Compound & Symmetry & Case & measured & Theory & Remark & Result \\
\hline
ScHfCu2 & P4/mmm & +1% uniaxial strain along [100], other dimensions held & - & AM05 & - & DOS within ~0.2 eV of E$_F$ 1.130 states/eV per atom \\
Cs$_2$CuNbSe$_4$ & Fddd & +1.5% uniaxial strain parallel to [001] & unstrained Cs2CuNbSe4 (Fddd): volume 33.39 Å³/atom (293 K, diffraction) & PBEsol & - & cell volume per atom 32.9 Å³/atom \\
Fe$_3$SnC & Pm$\bar{3}$m & - & - & r²SCAN & - & cell volume per atom 11.0 Å³/atom \\
ordered Cd$_{0.5}$Zn$_{0.5}$Se & P3m1 & - & Cd0.5Zn0.5Se (alloy, F-43m): band gap 2.1 eV (experimental value quoted from Adachi's 2009 compilation) & r2SCAN+D3(BJ) & - & computed direct band gap 1.270 eV \\
hexagonal CdS & - & - & bulk modulus 64.3 GPa & LAK & - & B$_0$ 58 GPa \\
β-SiBr$_4$ & - & (100)-plane biaxial strain: +0.5% & unstrained SiBr4 (P21/c): volume 33.91 Å³/atom (147 K, diffraction) & r2SCAN+D3(BJ) & - & cell volume per atom 33.6 Å³/atom \\
low quartz (SiO$_2$) & - & - & - & non-SCC DFTB (tight binding) & - & total energy with respect to the Ima2 structure -1.27 meV atom⁻¹ \\
WMoO6 & Cmm2 & - & - & WC & doubtful & m$_h$* (harmonic average over directions) 1.692 m₀ \\
Si3Sn & P-4m2 & +1.6% biaxial strain in the (001) plane & - & GFN1-xTB (tight binding) & - & frequency of the lowest Γ-point optical mode (negative values denote imaginary frequencies) 75.81 cm^-1 \\
RbC$_8$ & P6/mmm & - & - & PET-MAD-S 1.6 (machine-learned potential) & - & frequency of the lowest Γ-point optical mode (negative values denote imaginary frequencies) 59.03 cm^-1 \\
ordered Ge$_{0.25}$Si$_{0.75}$ & R3m & - & Ge0.25Si0.75 (diamond-type random alloy, Fd-3m): highest zone-centre phonon 502 cm⁻¹ (film, 300 K, Raman scattering) & GFN1-xTB (tight binding) & without LO-TO splitting & top zone-centre optical mode 443 cm^-1 \\
HfGeSi$_2$O$_8$ & C2 & - & - & PBEsol & doubtful & m$_h$* (harmonic average over directions) 2.886 m₀ \\
NaLaTa$_2$O$_6$ & P4/mmm & (110)-plane biaxial strain: -1% & - & PBEsol & - & computed E$_{gap}$ 0.00 eV \\
Pb3CdSeTe3 & Pmmm & - & - & PBEsol & without LO-TO splitting & top zone-centre optical mode 126 cm^-1 \\
Cd6TeS3Se2 & Cm & +1% biaxial strain in the (001) plane & - & r²SCAN & - & electron band mass 0.12 m₀ \\
ordered Ga$_{0.75}$Al$_{0.25}$N & Cm & - & - & LDA & - & cell volume per atom 10.9 Å³/atom \\
NbSe$_2$ & R3m & at 8 GPa & NbSe2 (R3m) at ambient pressure: volume 21.62 Å³/atom (diffraction) & optB88-vdW & - & cell volume per atom 20.0 Å³/atom \\
alpha-NaH$_2$N & Fddd & +1.5% uniaxial strain parallel to [001] & - & PBEsol & - & frequency of the lowest Γ-point optical mode (negative values denote imaginary frequencies) -41.02 cm^-1; average ε$_∞$ 2.635; directionally averaged long-wavelength refractive index 1.623 \\
Ba2ZrTiO6 & P4/mmm & +4.5% uniaxial strain along [001] & - & LDA & - & average transverse strain -1.213 % \\
WS$_2$ & P6$_3$/mmc & +1.2% uniaxial strain parallel to [11$\bar{2}$0] & unstrained WS2 (P63/mmc): volume 17.68 Å³/atom (diffraction) & MACE-MPA-0+D3(BJ) (machine-learned potential) & - & cell volume per atom 18.1 Å³/atom \\
Pb$_3$ZrHf$_2$O$_9$ & P4/mmm & - & - & PBEsol & - & formation energy -2.52 eV per atom \\
GeSb$_2$Te$_4$ & - & two-dimensional crystal & - & HSE06@PBE & - & computed E$_{gap}$ 0.71 eV \\
thortveitite-type In$_2$Ge$_2$O$_7$ & - & +1% uniaxial strain parallel to [010] & unstrained In2Ge2O7 (C2/m): volume 12.73 Å³/atom (300 K, diffraction) & PET-OMat-S (machine-learned potential) & - & cell volume per atom 13.5 Å³/atom \\
MnP2FeO6 & R3 & - & - & SevenNet-l3i5 (machine-learned potential) & - & frequency of the lowest Γ-point optical mode (negative values denote imaginary frequencies) -89.43 cm^-1 \\